Computed values

crystal & symmetry & system & experimental value & functional & remark & result \\
\hline
Ca2ZnMoO6 & No. 87 & fixed Sr2ZnMoO6 cell & - & GGA-PBEsol & without LO-TO splitting & highest phonon wavenumber at q = 0 (without LO–TO splitting) 759 cm-1 \\
AlBN2 & No. 156 & at p = 4.5 GPa & - & revPBE+D3 & doubtful & density of states within about 0.4 eV of the Fermi energy 0.257 states/eV per atom \\
YCu2Er & No. 225 & - & - & PBE+U & - & magnetic moment per atom 0.8 μB/atom \\
BaPbSn2F8 & - & sheet & - & GLLB-SC & - & calculated band gap Eg 7.2 eV \\
rock-salt YAs & Fm-3m & on the lattice of YP & - & rev-vdW-DF2 & - & bulk modulus B 108 GPa \\
ZrTiSiGe & No. 47 & - & - & r²SCAN & - & volume 17 Å³/atom \\
H4Pb2CuO4Cl2 & No. 99 & +2% biaxial strain parallel to (001) & - & CHGNet 0.3.0 (machine-learned potential) & - & elastic strain energy 2.066 meV per atom; ⟨σ∥⟩ (tension positive) 1.017 GPa \\
GaAl2N3 & No. 8 & Cm-type order, 39% pairs of dissimilar atoms & - & r²SCAN & - & volume 11 Å³/atom \\
PbHfO2S & No. 123 & - & - & PET-OMAD-S (machine-learned potential) & - & volume 17 Å³/atom \\
1T-HfSe2 & P-3m1 & -0.75% biaxial strain in the (0001) plane & - & PBE+D3(BJ) & - & volume 24 Å³/atom \\
GeSi2 & No. 156 & - & - & GGA-PBEsol & - & Hill shear modulus 59.00 GPa; E_VRH 143.9 GPa; second-order elastic constant C11 172.1 GPa; second-order elastic constant C12 47.10 GPa; second-order elastic constant C13 37.52 GPa \\
KLaPt2Sb2 & Pmm2 & -1% biaxial strain in the (001) plane & - & PET-OMat-S (machine-learned potential) & - & elastic strain energy 0.811 meV per atom; ⟨σ∥⟩ (tension positive) -0.488 GPa \\
RbNaPb2Cl6 & P4/mmm & - & - & PBE+D3 & - & volume 37 Å³/atom \\
ZrHf3Si4 & No. 25 & at p = 3 GPa & - & GGA-PBE & - & volume 17 Å³/atom \\
CsPbBr2I & No. 38 & uniaxial strain ∥ [100]: +1.5% & - & GGA-PBEsol & - & hole conductivity effective mass (directional harmonic mean) 0.172 mₑ; elastic strain energy 0.981 meV per atom; uniaxial stress σ (positive in tension) 0.500 GPa \\
rock salt rubidium chloride & - & - & band gap 8.5 eV & GW (G0W0@PBE) & - & calculated band gap Eg 7.9 eV \\